compound  symmetry  theory  volume [Å³ per atom]  expt.
La4AsP2  Cmc2_1, no. 36  DFT (r2SCAN)  30  -
Li5Ca3MnN6  P2_1/m, no. 11  DFT (r2SCAN)  12  -
KPbO2F  P4/mbm, no. 127  DFT (r2SCAN)  16  -
Sc4NiSi5  Pmmn, no. 59  DFT-PBE  17  -
InSnTe  P-3m1, no. 164  r²SCAN+rVV10  36  -
SrIr2Ge  R-3m  DFT (r2SCAN)  18  -
KFeSe2  P21/c  DFT (r2SCAN)  28  -
KGaF3  R-3m, no. 166  r²SCAN+rVV10  16  -
Sm2SCl4  C2/c  DFT-PBE  25  volume = 24.13 Å³/atom (diffraction)
HfNCl  R-3m  DFT-PBE  19  -
Cs5Nb2S4Br9  Immm, no. 71  DFT-PBE  37  -
inverse Heusler Mn2CoSi  -  r²SCAN+rVV10  11  -
FeNbI6  Cm, no. 8  r²SCAN+U  39  -
TlInS2  I4/mcm, no. 140  r²SCAN+rVV10  25  TlInS2 (P63/mmc): volume = 23.63 Å³/atom (diffraction)
LiCoN  Pnma, no. 62  r²SCAN+rVV10  10  -
Sn3S2I2  C2/m, no. 12  HSEsol  33  -